DFT (r2SCAN) gives Li6MnCl8 (Fm-3m) an average volume per atom of 18.0 Å3/atom.

In the lab, unstrained Ta2Mg4O9 (P-3c1) shows a volume of 10.82 Å³/atom (diffraction). PET-OMat-S (machine-learned potential) predicts that corundum-type Ta2Mg4O9 (-1.5% (11-20) biaxial strain) has an average volume per atom of 10.9 Å3/atom.

SevenNet-l3i5 (machine-learned potential) predicts that Ge2ZrTiO6 (P4/mmm, No. 123) (remark: without LO-TO splitting) has a highest-frequency Γ mode without LO–TO splitting of 791 cm⁻¹.

DFT (r2SCAN) gives V4Tl2O9 (C2/m, No. 12) a highest spin magnetic moment among all atomic sites of 1.130 μB.

DFT-PBEsol predicts that Al2RhIr (P4/mmm, No. 123) (remark: without LO-TO splitting) has a highest-frequency Γ mode without LO–TO splitting of 346 cm⁻¹.

DFT (r2SCAN) predicts that MoW2HfN4 (P-3m1, No. 164) (-1.2% (11-20) biaxial strain) has a strain component in the direction normal to (11-20) of 0.943 %.

DFT-PBEsol gives Zn4Mn3Cr (P4/mmm, No. 123) (remark: not the ground state) a lattice parameter along the a axis of 5.906 Å, a lattice parameter c of 2.956 Å, a mass per unit volume of 7.704 g/cm^3 and an average nearest-neighbor distance of 2.555 Å.

WC predicts that Ni6CoMn (P4/mmm, No. 123) (shear strain of +4.5% between the [100] and [001] directions) has a magnetic moment of 1.12 μB per atom.